compound & space group & case & functional & result & experiment \\
\hline
tetragonal ordered Hf$_{0.5}$Zr$_{0.5}$SiO$_4$ & I-4m2 & Bi on the Si site (site 1 of 2), 1/6 substitution & DFT (PBE) & a 6.688 angstrom; lattice parameter c 6.191 angstrom; average bond length at the dopant site (4 nearest neighbors) 2.090 angstrom; change in cell volume per atom 4.089 % & - \\
W3MoSe4Te4 & P3m1 & - & rev-vdW-DF2 & a 3.416 angstrom; lattice parameter c 27.21 angstrom & - \\
orthorhombic NiCo$_3$Si$_8$ & Pmmm & Zn on the Co site (site 2 of 2), 1/6 substitution & DFT-LDA & a 3.790 angstrom; cell length b 5.331 angstrom; lattice parameter c 7.546 angstrom; average bond length at the dopant site (8 nearest neighbors) 2.422 angstrom; change in cell volume per atom 2.648 % & - \\
Sr3Sc2Cu2O5S2 & I4/mmm & - & DFT (PBEsol) & a 4.051 angstrom; lattice parameter c 25.62 angstrom & a = 4.07, c = 26.02 Å (powder X-ray diffraction) \\
rhombohedral Zr$_6$CN$_3$ & R3 & S on the N site (site 1 of 3), 1/9 substitution & DFT (PBE) & a 5.734 angstrom; lattice parameter c 15.98 angstrom; average bond length at the dopant site (6 nearest neighbors) 2.471 angstrom; change in cell volume per atom 2.753 % & - \\
rhombohedral Zr$_3$CN & R-3 & Sc on the Zr site, 1/18 substitution & DFT (PBEsol) & a 5.647 angstrom; lattice parameter c 15.81 angstrom; average bond length at the dopant site (4 nearest neighbors) 2.288 angstrom; change in cell volume per atom -0.171 % & - \\
C15 Al$_2$Sc & - & Mg on the Sc site, 1/8 substitution & DFT (r2SCAN) & a 7.557 angstrom; average bond length at the dopant site (16 nearest neighbors) 3.188 angstrom; change in cell volume per atom 0.067 % & - \\
orthorhombic platinum monosilicide & - & - & DFT (PBE) & a 5.658 angstrom; cell length b 3.635 angstrom; lattice parameter c 5.978 angstrom; density ρ 12.06 g/cm³; ⟨d$_{NN}$⟩ 2.437 angstrom; shortest interatomic distance 2.437 angstrom & a = 5.595, b = 3.603, c = 5.932 Å (diffraction, on the paper's own axes), density = 12.4 g/cm³ (300 K) \\
tetragonal tin(II) oxide & - & F on the O site, 1/16 substitution & PBE+D3(BJ) & a 3.837 angstrom; lattice parameter c 4.685 angstrom; average bond length at the dopant site (4 nearest neighbors) 2.398 angstrom; change in cell volume per atom -1.175 % & - \\
trigonal NbZr$_2$N$_3$ & P-3m1 & B on the N site (next to 6 Zr), 1/12 substitution & DFT (PBEsol) & a 3.200 angstrom; lattice parameter c 7.792 angstrom; average bond length at the dopant site (6 nearest neighbors) 2.297 angstrom; change in cell volume per atom 1.606 % & - \\
akimotoite (MgSiO3) & R-3 & Bi substituting for Mg, 1 in 8 & DFT (PBEsol) & a 4.822 angstrom; lattice parameter c 13.85 angstrom; average bond length at the dopant site (6 nearest neighbors) 2.442 angstrom; change in cell volume per atom 5.226 % & - \\
orthorhombic W$_3$GeSi$_5$ & Fmm2 & Ga on the Si site (next to 3 Ge, 2 Si and 5 W), 1/15 substitution & DFT (PBEsol) & a 4.558 angstrom; cell length b 13.67 angstrom; lattice parameter c 7.913 angstrom; average bond length at the dopant site (10 nearest neighbors) 2.654 angstrom; change in cell volume per atom 0.617 % & - \\
rhombohedral RbAsF$_6$ (rubidium hexafluoroarsenate(V)) & R-3 & - & DFT (PBE) & a 7.754 angstrom; lattice parameter c 7.719 angstrom; density ρ 3.400 g/cm³; ⟨d$_{NN}$⟩ 1.937 angstrom; shortest interatomic distance 1.776 angstrom & a = 7.497 Å (single crystal, single-crystal X-ray diffraction) \\
hexagonal Y$_4$As$_2$S$_3$ & P-6m2 & Hf on the Y site (10-fold site), 1/12 substitution & DFT (PBEsol) & a 8.115 angstrom; lattice parameter c 3.806 angstrom; average bond length at the dopant site (2 nearest neighbors) 2.463 angstrom; change in cell volume per atom -1.891 % & - \\
MoAl2 & P4/mmm & - & DFT (PBE) & a 4.567 angstrom; lattice parameter c 2.759 angstrom & - \\
tetragonal AuNa$_2$ & I4/mcm & Ag on the Na site, 1/16 substitution & DFT-LDA & a 7.048 angstrom; lattice parameter c 5.444 angstrom; average bond length at the dopant site (15 nearest neighbors) 3.332 angstrom; change in cell volume per atom -2.693 % & - \\